Calculated properties

Within PBEsol, a silicon-on-gallium substitution (Si$_{\mathrm{Ga}}$) in fluorite-type PtGa$_2$ (substitution level 1/16) (remark: doubtful) is found to have a mean density of states in a window of roughly ±0.4 eV centred on E$_F$ of 0.427 states/eV per atom.
Within WC, the (001) surface of C54 TiSi2 (space group Fddd) (10.7 Å film) is found to have a work function Φ of 3.8 eV. In experiments on TiSi2 (Fddd), the work function is 3.95 eV.
A sheet of CdCl2 (space group R-3m) (4 layers) was studied in PBE+D3(BJ), where its electron affinity (EA) equals 4.3 eV.
Within LDA, the (010) surface of Sc3AlN4 (space group C2/m) (6.2 Å film) is found to have a VBM depth below vacuum of 3.8 eV.
AlPO4 (space group P21) was studied in PET-MAD-S 1.6 (machine-learned potential), where its volume equals 15 A^3/atom. Measurements on AlPO4 (P3221) find a volume of 12.88 Å³/atom (298 K, diffraction).
mercury zinc telluride (HgZnTe$_2$) (space group R3m, No. 160) was studied in LDA, where its volume equals 30 A^3/atom.
The (100) facet of Ta-V compound TaV (space group Cmmm, No. 65) (9.7 Å thick film) was studied in PBE, where its mean distance to the closest neighbouring atom equals 2.625 Å, its z$_{max}$ − z$_{min}$ of the slab's atomic positions equals 7.816 Å and its minimum distance between any two atoms equals 2.549 Å.
Cs2HfTiBr6 (space group P-3m1) was studied in LDA, where its net spin moment equals 0.2 Bohr magnetons per atom.
Within PBE0+D3(BJ)-ATM, a sheet of GaS (space group R-3m) (2 layers) is found to have a calculated band gap of 3.7 eV. In experiments on GaS (3-layer polytype, R-3m), the band gap is 2.55 eV (film, room-temperature photoluminescence).
rock-salt ScN (space group Fm$\bar{3}$m, No. 225) was studied in revPBE (remark: doubtful: so small a gap may close between the k-points), where its calculated band gap equals 0.0 eV. In the lab, it shows a band gap of 0.9 eV.
potassium indium sulfide (KInS$_2$) (space group I$\bar{4}$2d, No. 122) was studied in PBE (remark: doubtful: it includes the strain energy of another functional's geometry), where its enthalpy of formation equals -0.9 eV atom⁻¹.
the ZnSiN$_2$ (11$\bar{2}$0) surface (space group P3m1, No. 156) (4.6 Å thick film) was studied in PBE, where its surface formation energy equals 1.2 J m⁻².
Within HSE06@PBE, In$_2$SiGeO$_7$ (space group Cm, No. 8) is found to have a calculated band gap of 3.9 eV.
the Pd-Li-Bi compound Pd$_2$LiBi (space group Fm$\bar{3}$m, No. 225) was studied in PBEsol, where its mean density of states in a window of roughly ±0.2 eV centred on E$_F$ equals 0.446 states/eV per atom and its average Fermi velocity equals 6.680 10⁵ m/s.
Within r2SCAN+D4, lithium silver copper antimonide (Li$_4$AgCuSb$_2$) (space group R3m, No. 160) is found to have a conduction-band effective mass of 0.38 m₀.
Within r2SCAN, an antimony-on-molybdenum substitution (Sb$_{\mathrm{Mo}}$) in MoRe$_3$S$_4$Te$_4$ (space group R3m, No. 160) (substitution level 1/4) is found to have a unit cell dimension a of 7.145 Å, a c-axis length of 18.37 Å, a ⟨d$_{NN}$⟩ (dopant site, 3-fold coordination) of 2.658 Å and a volume change per atom of 3.048 %.
A phosphorus-on-germanium substitution (P$_{\mathrm{Ge}}$) in antifluorite Mg$_2$Ge (substitution level 1/8) was studied in PBEsol, where its ΔE$_{sub}$ equals -0.4 eV.
the Th-Ag compound ThAg$_2$ (space group P6/mmm, No. 191) was studied in PBEsol, where its average Fermi velocity equals 4.276 10⁵ m/s.
YThNi4B4C2 (space group Cmmm) was studied in PBEsol, where its isotropic aggregate V$_P$ equals 6.225 km/s, its polycrystalline transverse sound velocity equals 3.088 km/s and its elastic-constant Debye temperature T$_D$ equals 465.1 K.
Within PBE, the ferroelectric orthorhombic ZrO$_2$ (100) surface (5.3 Å thick film) (remark: doubtful: it includes the strain energy of another functional's geometry) is found to have a surface formation energy of 1.0 J m⁻². In experiments on ZrO2 (monoclinic, P21/c), the mean surface energy is 3.4 J/m² (surface enthalpy, anhydrous surface, averaged over facets, calorimetry on nanoparticles).
Within RPBE, the (010) facet of rhodium silicide (RhSi) (space group P2$_1$/c, No. 14) (6.9 Å thick film) is found to have a mean density of states in a window of roughly ±0.4 eV centred on E$_F$ of 0.371 states/eV per atom.
Within LDA, the In$_3$P$_2$Sb (11$\bar{2}$0) surface (space group P3m1, No. 156) (4.4 Å thick film) is found to have a VBM depth below vacuum of 5.4 eV.
Within SevenNet-0 (machine-learned potential), Na$_3$ICl$_2$ (space group C2/c, No. 15) is found to have a bulk modulus B of 18 GPa.
Within r2SCAN, the (11-20) surface of CdHgSTe (space group P3m1) (8.7 Å film) (remark: doubtful: it includes the strain energy of another functional's geometry) is found to have a surface formation energy of 0.1 J m⁻².